{"formula": "Ba2LaRuO6", "sg": "R-3", "case": "+1.5% biaxial (0001) strain at constant perpendicular cell length", "xc": "DFT (PBEsol)", "remark": "not the ground state", "max. atomic spin moment ms [Bohr magnetons]": 1.680, "strain energy [meV per atom]": 6.301, "mean in-plane stress σ∥ (positive = tensile) [GPa]": 4.223, "experiment": "unstrained Ba2LaRuO6 (P-1): ordered moment = 1.96 μB (powder, for Ru, neutron diffraction)"}
{"formula": "LiScNiGe", "sg": "F-43m", "xc": "MACE-MPA-0+D3(BJ) (machine-learned potential)", "polycrystalline longitudinal sound velocity [km s⁻¹]": 6.373, "polycrystalline transverse sound velocity [km s⁻¹]": 3.850, "θD^el [K]": 535.6}
{"formula": "Mg4SnZnO6", "sg": "C2/m", "xc": "SevenNet-0+D3(BJ) (machine-learned potential)", "Hill-averaged shear modulus GH [GPa]": 46.61, "E_VRH [GPa]": 127.3, "Poisson's ratio (Voigt–Reuss–Hill average)": 0.365, "polycrystalline longitudinal sound velocity [km s⁻¹]": 6.685, "polycrystalline transverse sound velocity [km s⁻¹]": 3.079, "θD^el [K]": 469.8}
{"formula": "Pt5Rh", "sg": "P4/mmm", "xc": "HSE06 hybrid DFT", "average DOS within approximately ±0.2 eV of the Fermi level [states/eV per atom]": 1.342}
{"formula": "Cu2CdGeSeTe3", "sg": "Cm", "case": "+1.5% (001) biaxial strain", "xc": "r2SCAN meta-GGA", "volume [Å³ per atom]": 27}
{"formula": "Ti2Pt2Cu2InAl", "sg": "P-4m2", "xc": "DFT (PBEsol)", "remark": "without LO-TO splitting", "maximum zone-center phonon frequency (no LO-TO splitting) [cm⁻¹]": 311}
{"formula": "HfTaNbC3", "sg": "I4mm", "xc": "DFT (PBEsol)", "formation energy [eV per atom]": -0.8}
{"formula": "PdAuCu", "sg": "I4mm", "xc": "DFT (PBEsol)", "average DOS within approximately ±0.2 eV of the Fermi level [states/eV per atom]": 0.368, "average Fermi velocity [10⁵ m/s]": 7.525, "Hill-averaged shear modulus GH [GPa]": 43.75, "E_VRH [GPa]": 121.6, "elastic stiffness c11 [GPa]": 226.1, "elastic stiffness c12 [GPa]": 148.9}
{"formula": "ordered ZnS0.6Te0.4", "sg": "R3m", "xc": "DFT (PBEsol)", "lowest zone-center optical phonon frequency (negative if imaginary) [cm⁻¹]": 32.86, "direction-averaged lattice contribution to the thermal conductivity at 300 K [W m-1 K-1]": 7.481, "300 K lattice thermal conductivity (LTC) transverse to the c axis [W m-1 K-1]": 8.517, "isotopically pure lattice thermal conductivity κ_pure at 300 K, averaged over x, y and z [W m-1 K-1]": 7.694}
{"formula": "Be2CdHgTe4", "sg": "I-4", "xc": "HLE17", "remark": "doubtful", "average electron effective mass [m0]": 0.20}
{"formula": "Te", "sg": "P3121", "case": "-1% uniaxial strain along [0001]", "xc": "HSE06 hybrid DFT", "calculated energy band gap [eV]": 1.1, "experiment": "unstrained Te (P3221): band gap = 0.32 eV"}
{"formula": "ThTeF2", "sg": "Pmmn", "xc": "SevenNet-0+D3(BJ) (machine-learned potential)", "bulk modulus K [GPa]": 86}
{"formula": "InBP2", "sg": "Pmc21", "xc": "r2SCAN meta-GGA", "calculated smallest valence-to-conduction band gap at the same k-point [eV]": 0.534}
{"formula": "YRhC2", "sg": "C2", "xc": "HSE12+SOC", "calculated energy band gap [eV]": 0.0}
{"formula": "ordered Hf1.25Zr0.75S", "sg": "Cm", "xc": "r²SCAN+SOC", "remark": "doubtful: it includes the strain energy of another functional's geometry", "formation energy [eV per atom]": -1.2}
{"formula": "K2ZnGeCl6", "sg": "R3", "case": "+3% biaxial strain in the (10-10) plane", "xc": "HSE06 hybrid DFT", "calculated energy band gap [eV]": 4.9}
{"formula": "Ba2SrCl6", "sg": "P-62m", "case": "applied [1-100]–[0001] shear of +3%", "xc": "EV93", "mean high-frequency relative permittivity": 3.062, "long-wavelength index of refraction (isotropic average)": 1.750}
{"formula": "In3Al2P2Sb3", "sg": "R3m", "xc": "HSE06 hybrid DFT", "remark": "doubtful: the gap is so narrow that the bands may be inverted", "hole eff. mass (directional harmonic avg.) [m0]": 0.136}
{"formula": "Co2Si", "sg": "P-62m", "xc": "revTPSS", "net magnetic moment μ [μB per atom]": 0.6}
{"formula": "Ti3NbC", "sg": "Pm-3m", "xc": "r2SCAN meta-GGA", "calculated energy band gap [eV]": 0.0}
{"formula": "AgCuCdSiTe4", "sg": "I-4", "xc": "SevenNet-l3i5 (machine-learned potential)", "remark": "without LO-TO splitting", "maximum zone-center phonon frequency (no LO-TO splitting) [cm⁻¹]": 323}
{"formula": "Zn3Ga2", "sg": "P-3m1", "xc": "DFT (PBEsol)", "calculated energy band gap [eV]": 0.0}
{"formula": "Ga4NP2Sb", "sg": "P3m1", "case": "-1% uniaxial strain along [1-100]", "xc": "DFT (PBEsol)", "remark": "without LO-TO splitting", "maximum zone-center phonon frequency (no LO-TO splitting) [cm⁻¹]": 589}
{"formula": "PbZnS2", "sg": "Pmn2_1", "xc": "r²SCAN+rVV10", "lowest zone-center optical phonon frequency (negative if imaginary) [cm⁻¹]": 19.19}